First-principles data

Calculations on Cd4SSeTe2 [#6] (under biaxial strain of +1.5% in the (001) plane) with optB88-vdW yield a calculated band gap of 0.0 eV.
With PBE+D3(BJ), we obtain for VSnS4 [P2/m] (remark: not the ground state) an enthalpy of formation of -0.7 eV/atom.
Calculations on Y6CoBr10 [#2] (-2% uniaxial strain parallel to [100]) with GGA-PBE (remark: doubtful: the cells may differ in a second way, such as a distortion that only some of them made, so their differences needn't come from the stated change) yield a largest local magnetic moment (spin contribution) of 0.143 μB.
With PET-OMAD-S+D3(BJ) (machine-learned potential), we obtain for AlYO3 [#156] (at 4 gigapascals) an atomic volume of 11 Å3/atom. When AlYO3 (P63/mmc) at ambient pressure is measured, the volume is 12.34 Å³/atom (diffraction).
With HSE06@PBE, we obtain for PbZrO3 [#38] ([001], [010] shear strain component = +2.25%) a calculated lowest direct band-gap energy E_dir of 3.946 eV.
Calculations on GaAlNP [#25] with GGA-PBEsol yield a Hill shear modulus of 64.32 GPa, a Hill-averaged Young's modulus of 164.0 GPa, a Voigt-Reuss-Hill Poisson ratio ν_VRH of 0.275, an estimated Vickers hardness (empirical correlation) of 9.712 GPa, a longitudinal wave velocity of the polycrystalline aggregate of 7.288 km/s and a transverse acoustic velocity v_T in polycrystalline form of 4.060 km/s.
With GGA-PBE, we obtain for MgCoAu [#38] (at 10 gigapascals) an atomic volume of 14 Å3/atom.
Calculations on HfGeO4 [#166] with MACE-MPA-0 (machine-learned potential) yield a bulk modulus of 219 GPa. In experiments on HfGeO4 (I41/a), the bulk modulus is 242 GPa.
With PET-OMat-S (machine-learned potential), we obtain for MnGeTe2 [#47] an atomic volume of 26 Å3/atom.
With GGA-PBEsol, we obtain for GePbCSn [#156] (under biaxial strain of -1.5% in the (0001) plane) a lattice constant a of 3.927 angstrom, a unit-cell parameter c of 6.789 angstrom, a crystallographic density D_x of 7.520 g/cm3, an average nearest-neighbor distance of 2.324 angstrom, a distance from germanium to the closest atom in its first coordination shell of 2.554 angstrom and a first-shell Ge bond distance (max.) of 2.730 angstrom.
With r2SCAN meta-GGA, we obtain for HgS [#63] a calculated band gap of 0.0 eV. Experimentally, HgS (α (trigonal)) has a band gap of 2.0 eV.
With GGA-PBE, we obtain for GeSi2N4 [#74] (biaxially strained by -2.4% in the (001) plane, cell otherwise fixed) (remark: doubtful) a strain energy per atom of 22.19 meV per atom.